Computed values

With HSE06@PBE, we obtain for MgZn2Te3(100) (space group Imm2) (film 8.7 angstroms in thickness) an electron affinity χ of 3.03 eV. With rev-vdW-DF2, we obtain for an ultrathin sheet of alpha-germanium selenide (1-layer-thick film) an electron affinity χ of 3.54 eV. When GeSe (Pnma) is measured, the electron affinity is 4.27 eV (ionisation energy less the band gap). Calculations on an ultrathin sheet of Al3BN4 with HSE06@PBE yield an electron affinity χ of 2.07 eV. With r²SCAN, we obtain for ordered Mg0.2Cd0.4Zn0.4Te(010) (space group Imm2) (film 8.9 angstroms in thickness) an electron affinity χ of 3.40 eV. With LDA, we obtain for t-hafnium oxide(100) (film 3.6 angstroms in thickness) an electron affinity χ of 2.55 eV. As measured, HfO2 (phase not stated) has an electron affinity of 2.5 eV. Calculations on lithium zinc nitride(110) (space group F-43m) (film 10.4 angstroms in thickness) with HSE06@PBE yield an electron affinity χ of 3.16 eV. With PBEsol+D3(BJ), we obtain for Si2CGe(11-20) (space group P3m1) (film 3.5 angstroms in thickness) an electron affinity χ of 4.50 eV. With HSEsol, we obtain for NaAgH2F4(010) (space group C2/m) (film 7.0 angstroms in thickness) an electron affinity χ of 2.59 eV. Calculations on Pb4SnS3Te2(010) (space group I4mm) (film 9.3 angstroms in thickness) with PBE yield an electron affinity χ of 3.68 eV. Calculations on an ultrathin sheet of BiSbTe3 (space group R3m) (1-layer-thick film) with LDA yield an electron affinity χ of 4.55 eV. Calculations on hexagonal potassium antimonide(0001) (film 21.4 angstroms in thickness) with LDA yield an electron affinity χ of 2.12 eV. In the lab, K3Sb (hexagonal, P63/mmc) shows an electron affinity of 1.6 eV (n-type). With HSE06@PBE, we obtain for ordered Ga0.5Al0.5N(11-20) (space group P3m1) (film 6.3 angstroms in thickness) an electron affinity χ of 3.23 eV. With PW91, we obtain for the (010) surface of wolframite InTaO4 (space group P2/c) (17.4 Å film) an electron affinity χ of 4.12 eV. With PBEsol, we obtain for barium hydride(100) (space group Pnma) (film 6.6 angstroms in thickness) an electron affinity χ of 2.06 eV. Calculations on the (100) surface of Sc2GaN3 (space group Cmc21) (16.1 Å film) with PBE yield an electron affinity χ of 1.89 eV. With PBE, we obtain for CaAl2Si2(11-20) (space group P-3m1) (film 4.1 angstroms in thickness) an electron affinity χ of 3.40 eV.